DFT results

Sc$_{3}$SeSi$_{2}$ (Pmmn) (spin-orbit: if heavy) was studied in r²SCAN, where its electron-phonon resistivity at 300 K along the direction of highest conductivity equals 17.38 micro-ohm cm, its ρ$_{max}$/ρ$_{min}$ over crystal directions equals 6.72, its phonon-limited resistivity at 77 K from the Ziman formula (r2SCAN, including any spin-orbit correction) equals 3.56 micro-ohm cm, its relative increase in electron-phonon resistivity with temperature at 300 K in r²SCAN (spin-orbit correction included, if any) equals 0.393 % per K, its Drude relaxation time at 300 K (r2SCAN, with any spin-orbit correction) equals 15.3 fs and its plasma frequency (r2SCAN, with any SOC correction) equals 3.05 eV.
Within r²SCAN, scandium hafnium carbide (ScHf$_{3}$C$_{4}$) (Pm$\bar{3}$m) is found to have a formation energy from the elements of -0.91 eV/atom.
KNa$_{5}$O$_{6}$ (Amm2) was studied in r²SCAN, where its shear modulus G equals 30 GPa and its Young's modulus equals 75 GPa.
barium bismuth tin oxide (BaBi$_{4}$Sn$_{4}$O$_{15}$) (Cmc2$_{1}$) was studied in r²SCAN, where its magnetization M equals 0.00 Bohr magnetons per atom.
Hg$_{2}$I$_{2}$Mg$_{2}$Te$_{3}$ (I$\bar{4}$m2) was studied in r2SCAN+rVV10, where its D$_{calc}$ equals 5.51 g/cm3, its energy above the convex hull of competing phases equals 38 meV atom⁻¹ and its cohesive energy equals 2.40 eV/atom.
silver vanadium tungsten oxide (AgVWO$_{6}$) (Cc) was studied in r²SCAN, where its electronic contribution to the dielectric constant from r2SCAN equals 5.20.
thallium gold sulfide (Tl$_{3}$Au$_{5}$S$_{4}$) (R$\bar{3}$m) was studied in r²SCAN, where its formation energy from the elements equals -0.22 eV/atom.
Within Ziman's formula (on r2SCAN's electron-phonon coupling, with PBEsol's spin-orbit correction), scandium tantalum boride (Sc$_{2}$TaB$_{6}$) (P6/mmm) (spin-orbit: if heavy) is found to have a relative increase in electron-phonon resistivity with temperature at 300 K in r²SCAN (spin-orbit correction included, if any) of 0.511 % per K.
Within r²SCAN, As$_{2}$Lu$_{3}$Se (Immm) is found to have a magnetization M of 0.00 Bohr magnetons per atom.
Within r²SCAN, cobalt osmium silicide (Co$_{2}$OsSi$_{4}$) (I4$_{1}$/a) is found to have a shear modulus G of 122 GPa and a Young's modulus of 306 GPa.
Within r²SCAN, Ba$_{2}$Bi$_{3}$ intermetallic (I$\bar{4}$3d) is found to have an average volume per atom of 43.1 Å³ per atom. As measured, Ba2Bi3 (Immm) has a volume of 38.43 Å³/atom (293 K, diffraction).
Within r²SCAN, the (101) surface of AgZnIn4 (P4/nbm) is found to have a work function of 4.12 eV.